Computed values

Calculations on Y2Hf4O11 (P1) with PBE yield a calculated direct band gap of 4.22 eV.
Calculations on RbAgO (I4/mmm, No. 139) with r2SCAN yield a cell volume per atom of 24.4 Å^3/atom. Experimentally, RbAgO (I4/mmm) has a volume of 23.74 Å³/atom (diffraction).
With PBE, we obtain for Zr3Co3Ga2Si (Amm2) a cell volume per atom of 15.3 Å^3/atom.
Calculations on SrNiSi2 (Cmcm, No. 63) with PBE yield a calculated bandgap energy of 0.00 eV.
With PBE, we obtain for Rb4SnO4 (P-1, No. 2) a mass density of 4.09 g/cm3, an E_compound − E_competing phases of -82 meV per atom and a cohesive energy Ec of 3.54 eV/atom.
With r²SCAN+U, we obtain for Mn2VO6 (P-42_1m, No. 113) a cell volume per atom of 9.5 Å^3/atom.
With r2SCAN, we obtain for GdPt (Pnma, No. 62) a heat of formation of -1.28 eV/atom. In experiments on GdPt (Pnma), the formation enthalpy is -218.6 kJ/mol (powder, direct synthesis calorimetry).
With r2SCAN, we obtain for K2CuTaS4 (Fddd, No. 70) a bulk modulus K of 22 GPa.